Computed values

DFT-PBE predicts that trigonal In3Al2BN6 (space group P31m) (+1% [0001] uniaxial strain) has an elastic strain energy of 1.178 meV atom⁻¹ and a uniaxial stress (tension positive) of 3.188 GPa.
SevenNet-l3i5 (machine-learned potential) predicts that orthorhombic Na2GeO3 (space group Cmc2_1) (ε_biax = +2.25% in the (001) plane) has an atomic volume of 14.8 A^3/atom. Experimentally, unstrained Na2GeO3 (Cmc21) has a volume of 13.78 Å³/atom (diffraction).